Simulation summary

Calculations on cubic La2O3 in Ia-3 with r²SCAN yield a heat of formation of -3.68 eV per atom. In the lab, La2O3 (P-3m1) shows a formation enthalpy of -1795 kJ/mol. With PET-OMAD-S (machine-learned potential), we obtain for Sn3STe2 in P-3m1 (P-3m1 configuration, 17% heteroatomic pairs) an average volume per atom of 28.3 Å3/atom. Calculations on Al2TiLaO6 in I-42m (under an applied pressure of 1.5 GPa) with PBE+U yield a magnetic moment per atom of 0.10 μ_B/atom. Calculations on SnI4 in P-43m with r²SCAN+D3(BJ) yield a lowest optical-branch frequency at the BZ center (negative for an imaginary mode) of 40.17 cm-1. With WC, we obtain for Ga3AlP3As in Cm a hole effective mass m_h* harmonically averaged over directions of 0.194 m₀. Calculations on Al4TeSeS2 in P3m1 with PBE+D3(BJ) yield an average volume per atom of 24.3 Å3/atom. Calculations on 1T-TaS2 in P-3m1 (-1% uniaxial strain along [1-100]) with PBE+D3(BJ) yield a N(E) within ~0.2 eV of E_F of 0.456 states/eV per atom, a mean Fermi velocity ⟨v_F⟩ of 5.688 10⁵ m/s, an energy relative to the unstrained structure of 0.965 meV per atom and a uniaxial normal stress (compression negative) of -1.779 GPa. With GFN1-xTB (tight binding), we obtain for zinc-blende CuBr (ε_[111] = +1%, uniaxial) a lowest optical-branch frequency at the BZ center (negative for an imaginary mode) of 167.2 cm-1. With GGA-PBE, we obtain for RuCoNi2Si8 in Cmmm a lattice parameter a of 7.771 Å, a cell parameter along the b axis of 10.97 Å, a lattice parameter c of 3.842 Å, a density ρ of 5.091 g/cm3, a mean nearest-neighbor separation of 2.341 Å and a minimum distance from Si to its nearest neighbors of 2.327 Å. Calculations on RhCuAl4 in I422 with GGA-PBEsol yield an average volume per atom of 15.0 Å3/atom. With GFN1-xTB (tight binding), we obtain for zinc-blende AlP in F-43m ((001) in-plane biaxial strain of +1.6%, no out-of-plane cell relaxation) a lowest optical-branch frequency at the BZ center (negative for an imaginary mode) of 347.4 cm-1. Calculations on GaTi2 in P6_3/mmc (under an applied pressure of 7.5 GPa) with DFT-LDA (remark: without LO-TO splitting) yield a top zone-centre optical mode of 328 cm-1. With rev-vdW-DF2, we obtain for InB7N8 in Cmm2 (under an applied pressure of 8 GPa) a m_e* of 0.74 m₀. With PBE+U, we obtain for PbCoLa3O8 in Cmcm an average volume per atom of 15.8 Å3/atom. With DFT-LDA, we obtain for MnSe2 in Pa-3 an average volume per atom of 15.9 Å3/atom. With GGA-PBEsol, we obtain for fcc Al an average volume per atom of 16.2 Å3/atom. In the lab, it shows a volume of 16.41 Å³/atom (diffraction).